DFT results

| Compound | Space group | Case | Method | Remark | Result | measured |
|---|---|---|---|---|---|---|
| H2SiB2O4 | I-42d | - | PBE | - | net spin moment 0.0 μB/atom | - |
| CeMgF6 | Fm-3m | - | PBEsol | - | E_form -3.6 eV per atom | - |
| tetragonal Ba2SrCa4Hg | #123 | - | r²SCAN | - | E_form -0.1 eV per atom | - |
| Cs3As | Im-3 | - | r2SCAN+rVV10 | - | ρ 2.75 g/cm3; energy relative to competing phases 216 meV/atom; atomization energy per atom 1.60 eV per atom; D(E_F) 0.52 per eV per atom | - |
| wurtzite BeTe | P63mc | - | r²SCAN | - | E_form -0.5 eV per atom | - |
| cubic LiZnGa3P4 | #215 | - | r2SCANh | - | calculated smallest valence-to-conduction band separation at the same k-point 2.22 eV; ρ 4.01 g/cm3; energy relative to competing phases 47 meV/atom | - |
| LiAlO2 | Cmc21 | no spin | r2SCAN+U | - | ρ 3.34 g/cm3 | LiAlO2 (γ, P41212): density = 2.61 g/cm³ (theoretical (X-ray) density, from crystallographic data) |
| cubic Ir2BeSi | #225 | - | LDA | - | volume 12 Å³/atom | - |
| rhombohedral CsYCd3Te5 | #160 | - | r²SCAN | - | ρ 5.34 g/cm3; energy relative to competing phases 23 meV/atom; atomization energy per atom 2.93 eV per atom | - |
| tetragonal Cs2Al2SiAs4 | #132 | - | r2SCAN+rVV10 | - | ρ 4.22 g/cm3; energy relative to competing phases 53 meV/atom; atomization energy per atom 3.49 eV per atom | - |
| SrMgSi | P4/nmm | - | r²SCAN | - | E_form -0.5 eV per atom | - |
| trigonal sodium yttrium oxide | #156 | - | r2SCAN+rVV10 | - | volume 14 Å³/atom | NaYO2 (C2/c): volume = 13.62 Å³/atom (diffraction) |
| tetragonal Mg4Pd3Bi | #123 | - | PBE | - | volume 18 Å³/atom | - |
| La2Cr3O12 | C222 | - | r²SCAN | - | ρ 3.30 g/cm3; energy relative to competing phases 45 meV/atom; atomization energy per atom 5.53 eV per atom | - |
| trigonal BaCa2P2 | #164 | - | diffusion Monte Carlo on cohesion (with LDA's fixed nodes) | - | diffusion Monte Carlo cohesive energy 3.84 eV per atom | - |
| cubic zinc telluride | #216 | - | HSE06 | - | net spin moment 0.0 μB/atom | - |
| Na2(OH)2·H2O | Amm2 | - | r2SCAN+D3 | - | ρ 2.08 g/cm3; energy relative to competing phases 51 meV/atom | - |
| Mn3HF5 | Pmn21 | - | r²SCAN | the magnetic order is undecided | largest atomic magnetic moment 4.03 Bohr magnetons; magnetization 0.00 T; energetic preference for ferromagnetism over the lowest-lying alternative ordering -44 meV per magnetic atom | - |
| monoclinic Na3BiMg2O6 | #12 | - | r²SCAN | - | calculated smallest valence-to-conduction band separation at the same k-point 2.02 eV | - |
| rhombohedral chromia | #167 | - | PBE | - | incompressibility 207 GPa | bulk modulus = 231 GPa (powder, X-ray diffraction under hydrostatic compression) |
| Cr2VS3 | P63/mcm | - | r²SCAN | - | volume 16 Å³/atom | - |
| monoclinic Co2HTeO6 | #4 | - | r²SCAN | - | volume 10 Å³/atom | - |
| zinc-blende thallium phosphide | - | - | r²SCAN | - | volume 28 Å³/atom | - |
| LiGaH4 | Cmcm | - | r²SCAN | - | ρ 1.98 g/cm3; energy relative to competing phases 15 meV/atom; atomization energy per atom 2.44 eV per atom | - |
| IrTe | P63/mmc | - | PBE | - | calculated bandgap 0.0 eV | - |
| trigonal strontium iodate | #143 | - | HSE06+D3 | - | E_form -1.0 eV per atom | Sr(IO3)2 (P-1): formation enthalpy = -1019 kJ/mol (298 K) |
| (As4S4)2(SBr2) | P1 | - | r2SCAN+D4 | - | ρ 3.26 g/cm3; energy relative to competing phases 110 meV/atom | - |
| TiMn2 Laves phase | - | - | r²SCAN | - | net spin moment 0.0 μB/atom | - |
| Os4Pt5Pb | Cmmm | - | PBE | - | E_form 0.0 eV per atom | - |
| tetragonal RbCrF3 perovskite | #140 | compare: mixture | LDA | - | volume V calculated within the local density approximation (LDA) 13.93 Å³/atom; E_f (LDA) -2.577 eV per atom; highest LDA on-site magnetic moment 2.98 Bohr magnetons | - |
| trigonal Tb3Mg11Ru2 | #164 | - | r²SCAN | - | volume 23 Å³/atom | - |
| hexagonal CsSnSb | #186 | - | HSEsol | - | E_form -0.4 eV per atom | - |